Simulation summary

| formula | symmetry | method | V/N [Å³ per atom] | measured |
|---|---|---|---|---|
| Ca2MnAl2GeSi2 | P3m1 | r²SCAN | 21.8 | - |
| WTc3C2 | P63/mmc, #194 | r²SCAN | 11.6 | - |
| GaBO3 | C2/c | r²SCAN | 10.9 | GaBO3 (R-3c): volume 8.53 Å³/atom (100 K, diffraction) |
| Sn12Ge11TeO48 | P1 | B3LYP | 11.1 | - |
| KSbF6 | Ia-3, #206 | r²SCAN | 16.4 | - |
| Sr2NbO4 | I4/mmm, #139 | r2SCAN+rVV10 | 14.5 | - |
| Ba2BiScO6 | Fm-3m, #225 | GGA-PBEsol | 14.5 | - |
| Ag8Ir8O27 | R3m, #160 | r²SCAN | 11.9 | - |
| Hg2SiO4 | Fddd, #70 | r²SCAN | 14.3 | - |
| Ca2LaCd2Ge2O8(AsO4) | Ibca, #73 | r²SCAN | 13.2 | - |
| CrTiN2 | I41/amd, #141 | r²SCAN | 9.2 | - |
| NaSnP | P21/c, #14 | r2SCAN+rVV10 | 25.5 | - |